When GeSiO4 (Cmmm, No. 65) (+3% (001) biaxial strain) is calculated with GW (G0W0 from LDA), the calculated direct gap E_g,dir is 5.032 eV.
We ran PBEsol0 on CrBr2 (C2/m, No. 12) (remark: not the ground state) and found that its net magnetic moment μ is 1.33 μ_B/atom.
When WMoSe4 (P-6m2, No. 187) (-1% (0001) biaxial strain) is calculated with GLLB-SC, the effective mass of electrons is 0.52 m₀.
When HfTi3O8 (C222, No. 21) (uniaxial strain ∥ [010]: +1.2%) is calculated with PET-OMAD-S (machine-learned potential), the volume per atom is 12.0 Å³/atom.
When HgCr2S4 (Fd-3m, No. 227) (uniaxial strain ∥ [001]: -3%) is calculated with DFT-LDA, the density of electronic states g(E) within roughly 0.4 eV on either side of the Fermi level is 0.114 states/eV per atom, the near-E_F spin polarization is 30.85 % and the max. atomic spin moment m_s is 2.966 Bohr magnetons. Experiment gives unstrained HgCr2S4 (Fd-3m) an ordered moment of 2.71 μB (for Cr, 4.2 K).
When Cd5ZnS5Se (P2, No. 3) (+3% [001] uniaxial strain, lateral dimensions fixed) is calculated with HSE06@PBE, the calculated direct gap E_g,dir is 1.828 eV.
We ran HSE06@PBE on GeSi7C8 (P3m1, No. 156) (uniaxial strain ∥ [0001]: -1.5%) and found that its calculated direct gap E_g,dir is 4.325 eV.
When SnGeSi2O8 (C2) (+2% biaxial strain in the (010) plane, other dimensions held) is calculated with DFT (PBE), the strain energy is 0.943 meV atom⁻¹ and the average of the two in-plane principal stresses (tension taken as positive) is 0.806 GPa.
We ran DFT-LDA on a 2D sheet of MoS2 and found that its average in-plane Young's modulus of the sheet is 138.4 N/m.
When Ga2PAs (R3m) is calculated with DFT-LDA, the formation energy per atom is -0.35 eV atom⁻¹.
When galena (PbS) (Fm-3m, No. 225) (uniaxial strain ∥ [110]: +3%) is calculated with DFT (PBE), the strain energy is 4.542 meV atom⁻¹ and the axial stress under uniaxial loading (tensile positive) is 1.824 GPa.
When a 2D sheet of Sn4S3Se is calculated with rev-vdW-DF2, the electron affinity is 3.52 eV.
We ran PET-OMAD-S (machine-learned potential) on Ge3C (P3m1, No. 156) (+2.4% (10-10) biaxial strain) and found that its volume per atom is 17.3 Å³/atom.
We ran DFT (PBE) on Li2FeP2Se6 (P312, No. 149) and found that its calculated electronic band gap is 0.00 eV.
When SnSi4Ge5 (Imm2, No. 44) (-1% (001) biaxial strain) is calculated with r2SCAN meta-GGA, the strain energy is 2.315 meV atom⁻¹ and the average of the two in-plane principal stresses (tension taken as positive) is -1.534 GPa.
We ran DFT (PBEsol) on hexagonal WC (using the WN cell parameters) and found that its average distance from each atom to its closest neighbor is 2.185 Å and its avg. NN distance at the C site (6 neighbors) is 2.185 Å.
We ran DFT (PBEsol) on MnFePtCo (Pmmm, No. 47) (+1% (100) biaxial strain) and found that its longest center-to-vertex distance in the Mn coordination polyhedron is 2.612 Å.
When CoAgO4 (Amm2, No. 38) (using the CoCuO4 cell parameters) is calculated with TPSS, the density of electronic states g(E) within roughly 0.2 eV on either side of the Fermi level is 0.614 states/eV per atom.
When Nb4AlN5 (C2/m, No. 12) is calculated with LAK, the density of electronic states g(E) within roughly 0.2 eV on either side of the Fermi level is 0.295 states/eV per atom.
We ran r2SCAN meta-GGA on a 2D sheet of Sc2Se2Te and found that its harmonic mean of the directional hole effective masses is 0.204 m₀.
We ran MACE-MPA-0 (machine-learned potential) on SiO2 (Ima2, No. 46) (+0.75% (100) biaxial strain) and found that its volume per atom is 18.7 Å³/atom. In the lab, unstrained SiO2 (P3121) shows a volume of 12.62 Å³/atom (diffraction).
We ran DFT (PBEsol) on LuVIn (Fmm2, No. 42) (-0.75% (010) biaxial strain) and found that its net magnetic moment μ is 0.00 μ_B/atom.
When Al2Mn (Fm-3m, No. 225) is calculated with DFT (PBEsol), the volume per atom is 16.7 Å³/atom.
We ran PBE0@PBE on MgSb2O6 (P42/mnm) and found that its calculated direct gap E_g,dir is 3.475 eV. As measured, it has a band gap of 4.05 eV (powder, UV-vis diffuse reflectance).